## Ga7AsSb6 [Cm], P dopant on a Sb site (site 3 of 6), 1 in every 18 substituted
PET-OMat-S (machine-learned potential) results
substitution energy: -0.30 eV

## AlIn2Sc2N5 [R3m], neutral In monovacancy (site 2 of 2), 40-atom supercell, elemental reference states
PET-OMat-S (machine-learned potential) results
formation energy: 3.71 eV

## NiCoSi4 [R-3m], Pt dopant on a Co site, 1 in every 4 substituted
SCAN results
remark: doubtful: it includes the strain energy of another functional's geometry
substitution energy: -0.08 eV

## ThSb2 (1 0 0) [P4/nmm], 6.5 Å thick
PET-MAD-S 1.6 (machine-learned potential) results
surface energy: 1.18 J/m2

## WGeSi (1 0 0) [I4mm], 6.6 Å thick
PET-OMat-S (machine-learned potential) results
surface energy: 2.19 J/m2

## SnBa2O4 [I4/mmm], Ge dopant on a Sn site, 1 in every 5 substituted
PBE results
lattice constant a: 4.189 Å
lattice constant c: 13.39 Å
mean distance from the doped site to its 6 nearest neighbours: 1.984 Å
change in volume per atom: -1.986 %

## Y2Bi2Se3Te3 [Cm], sheet, 2 layers
PBE+D3(BJ) results
cleavage energy: 0.56 J/m2

## TaHfC2 [R-3m], neutral Ta monovacancy, 28-atom supercell, elemental reference states
MACE-MPA-0 (machine-learned potential) results
formation energy: 5.83 eV

## MnP-type NiSi (0 0 1), 8.4 Å thick
LDA results
surface energy: 2.47 J/m2

## InYN2 [R-3m]
HSE06@PBE results
theoretical widest gap near the Fermi level: 2.774 eV
theoretical gap between filled and empty levels: 2.774 eV

## Zr2Hf2Se5Te3 [Pm]
PBE+D3(BJ) results
lattice constant a: 9.084 Å
lattice constant b: 3.766 Å
lattice constant c: 9.094 Å
density: 7.035 g/cm³
mean distance to the nearest neighbour: 2.716 Å
β of the conventional cell: 92.12 °

## ZrZnO3 [C2/m]
PBE0+D3(BJ)-ATM results
theoretical band gap: 5.73 eV

## SnMnCu2 (0 0 1) [Cmcm], 4.3 Å thick
PBEsol results
mean distance to the nearest neighbour: 2.597 Å
distance between the film's outermost nuclei: 2.640 Å
shortest distance between two atoms: 2.543 Å

## Al2ScN3 [P-3m1], neutral H interstitial, cell size N_atoms = 36
r²SCAN0 results
theoretical gap between filled and empty levels: 1.431 eV
largest spin moment on one atom: 0.208 μB

## Ta2Nb2CN3 [P3m1]
PBE results
volume: 11.1 Å³/atom

## Zr2SrBaO6 [I-42m], Nb dopant on a Zr site, 1 in every 8 substituted
r2SCAN results
lattice constant a: 5.838 Å
lattice constant c: 8.383 Å
mean distance from the doped site to its 6 nearest neighbours: 2.040 Å
change in volume per atom: -0.698 %

## MoTaS2Te2 [P-6m2]
LDA results
remark: doubtful
density of states within about 0.4 eV of the Fermi level: 0.553 states/eV per atom

## TiZrN2 (0 0 1) [Pmmn], 12.4 Å thick
WC results
remark: doubtful: it includes the strain energy of another functional's geometry
surface energy: 2.93 J/m2

## rammelsbergite (NiAs2) [Pnnm]
PBEsol results
lattice constant a: 4.729 Å
lattice constant b: 5.754 Å
lattice constant c: 3.526 Å
density: 7.219 g/cm³
mean distance to the nearest neighbour: 2.329 Å
shortest distance between two atoms: 2.329 Å
experiment: a = 4.758, b = 5.795, c = 3.545 Å (diffraction, on the paper's own axes), density = 7.1 g/cm³ (rammelsbergite, specific gravity)

## Ag2TlInI4 [I422]
PBEsol results
bulk modulus: 24 GPa

## In4TeSeS2 [Cm], two-dimensional crystal, layer count 1
r²SCAN+D3(BJ) results
cleavage energy: 0.23 J/m2

## S [Cmmm], (001) surface, 10.3 Å film
LDA results
work function: 5.44 eV
experiment: S (Fddd): work function = 5.4 eV

## Ag4SeTe (0 1 0) [Pc], 8.7 Å thick
PET-MAD-S 1.6 (machine-learned potential) results
remark: doubtful
surface energy: 0.49 J/m2

## AlGa3InP5 [R3m]
PET-OMat-S (machine-learned potential) results
elastic constant C44: 38.89 GPa
Poisson's ratio (Hill average): 0.249
Vickers hardness (empirical estimate): 6.603 GPa
longitudinal speed of sound in a polycrystal: 5.845 km/s
transverse speed of sound in a polycrystal: 3.380 km/s
elastic Debye temperature: 399.0 K